DFT results

[GGA-PBEsol] hexagonal LiZnGe in P63mc, no. 186: resistivity ρ at 300 K = 23.5 μΩ-cm
[r²SCAN] tetragonal GeS2 in I-42d: V/N = 24.2 Å3/atom; vs measured: volume = 22.88 Å³/atom (diffraction)
[DFT-LDA] cubic ZnCd3Se4 in P-43m, no. 215: ΔE_mix vs. F-43m ZnSe and F-43m CdSe = 8.002 meV atom⁻¹
[GW (G₀W₀@PBE)] 3C-SiC: calculated bandgap = 2.24 eV; vs measured: band gap = 2.2 eV (β (cubic, diamond-type))